Simulation summary

When Na2YBiO4 in P2/m (5 GPa) is calculated with DFT-PBEsol, the volume is 13.5 Å³ per atom.

When YTiRh2 in P4/mmm is calculated with DFT-PBEsol, the volume is 16.8 Å³ per atom.

When CdInAsS in R3m (+1.5% uniaxial strain along [0001]) is calculated with MACE-MPA-0 (machine-learned potential), the volume is 28.3 Å³ per atom.

When In4Al3P7 in R3m is calculated with DFT-PBEsol, the volume is 23.2 Å³ per atom.

When TiTaNb4N6 in P-6m2 is calculated with GAM, the volume is 10.6 Å³ per atom.

We ran SOGGA on Na2GeN2 in I4/mmm (under biaxial strain of +0.75% in the (100) plane) and found that its volume is 16.2 Å³ per atom.

We ran DFT (LDA) on zinc-blende CoN and found that its volume is 9.1 Å³ per atom.

When ordered Pb2ZnSe2.5Te0.5 in P-3m1 is calculated with BEEF-vdW, the volume is 27.9 Å³ per atom.

When LiFeF4 in Cmmm (-0.8% uniaxial strain along [100]) is calculated with r²SCAN+rVV10, the volume is 10.5 Å³ per atom.

In experiments on SnO2 (P42/mnm), the volume is 11.91 Å³/atom (diffraction). We ran LAK on columbite-type SnO2 and found that its volume is 12.1 Å³ per atom.

When ordered Y2In1.5Ga0.5Se in Pm (+2.4% uniaxial deformation along [010]) is calculated with MS-B86bl, the volume is 25.3 Å³ per atom.

We ran DFT-PBEsol on Pd2CuZn in P-1 and found that its volume is 13.5 Å³ per atom.

We ran r²SCAN+SOC on Ta4SiC2As in P-6m2 and found that its volume is 14.0 Å³ per atom.

When unstrained BAs (F-43m) is measured, the volume is 13.63 Å³/atom (diffraction). We ran DFT-r2SCAN on cubic BAs (-2% uniaxial deformation along [001]) and found that its volume is 13.5 Å³ per atom.

We ran DFT-PBEsol on MnCuZn6 in P4/mmm (remark: doubtful: it relaxed to a cell whose proportions differ from the given one's by over 8%) and found that its volume is 13.1 Å³ per atom.

We ran PET-OMat-S (machine-learned potential) on GePb2SiC3Sn in P1 and found that its volume is 18.6 Å³ per atom.

When Ag2Pb2S3 in C2/m is calculated with LC-ωPBE, the volume is 24.7 Å³ per atom.

When Li3GdAs2 in P-3m1 is calculated with DFT-HSE06, the volume is 17.7 Å³ per atom.

When GeSiC in Imm2 is calculated with DFT-PBEsol, the volume is 14.1 Å³ per atom.

When SrBi2O6 (P-31m) is measured, the volume is 15.77 Å³/atom (diffraction). When SrBi2O6 in P-31m is calculated with DFT-PBEsol, the volume is 16.0 Å³ per atom.

We ran MACE-MPA-0+D3(BJ) (machine-learned potential) on SrGaH5 in P21 and found that its volume is 12.3 Å³ per atom.

When RbCd4P2As in P4/mmm is calculated with MS1, the volume is 26.4 Å³ per atom.

When Au2ZnSiTe4 in I-42m is calculated with DFT-PBEsol, the volume is 28.8 Å³ per atom.

We ran vdW-DF2 on Hf3Pt2SSe9 in P3m1 and found that its volume is 26.6 Å³ per atom.

We ran MACE-MPA-0 (machine-learned potential) on CaNi2AgZn2 in P-3m1 and found that its volume is 17.1 Å³ per atom.

We ran DFT-PBEsol on YHfAs in P4/nmm and found that its volume is 21.3 Å³ per atom.

When HfTaW in Imma is calculated with MS1, the volume is 18.6 Å³ per atom.

Measurements on MgTi2O5 (Cmcm) find a volume of 11.37 Å³/atom (diffraction). We ran DFT-HSE06 on MgTi2O5 in Cmcm and found that its volume is 13.1 Å³ per atom.

When Sc4Au4Cu3Ag in I4mm is calculated with PET-MAD-S 1.6 (machine-learned potential), the volume is 17.2 Å³ per atom.

We ran HSE03 on NbAu2Ga in Cmmm and found that its volume is 17.1 Å³ per atom.

We ran DFT-r2SCAN on BeZn2PbTe4 in P-42m and found that its volume is 31.2 Å³ per atom.

When Na3AuSe2 in R-3c is calculated with DFT-r2SCAN, the volume is 25.8 Å³ per atom.